Simulation summary

| formula | space group | case | experiment | theory | remark | result |
|---|---|---|---|---|---|---|
| chalcopyrite silver aluminum sulfide | - | - | a = 5.69, c = 10.24 Å (experiment), density = 3.94 g/cm³ (chalcopyrite) | r²SCAN | - | a 5.723 Å; lattice parameter c 10.34 Å; volumetric mass density 3.903 g cm⁻³; average nearest-neighbour interatomic distance 2.333 Å |
| Mg2CdZn3Te6 | No. 156 | - | - | r²SCAN+D4 | doubtful: it includes the strain energy of another functional's geometry | formation energy -0.7 eV per atom |
| Ca2Ga3Al | No. 8 | - | - | MACE-MPA-0 (machine-learned potential) | - | V/N 22 Å³ per atom |
| SiBr2Cl | C2/m | at 2 GPa | - | rVV10 | - | lowest q = 0 optical phonon frequency ν_opt (minus sign if imaginary) 33.87 cm-1 |
| NbRuIr | P63/mmc | - | - | LDA | - | V/N 15 Å³ per atom |
| Si3GeO8 | No. 3 | - | - | HSE06 | doubtful: it includes the strain energy of another functional's geometry | alloy formation enthalpy from the Pbcn parent compounds GeO2 and SiO2 13.78 meV atom⁻¹ |
| MnFeSi8 | No. 65 | - | - | SevenNet-0 (machine-learned potential) | - | formation energy -0.3 eV per atom |
| Ag4SiGeTe6 | No. 8 | - | - | LDA | doubtful: it includes the strain energy of another functional's geometry | formation energy 0.1 eV per atom |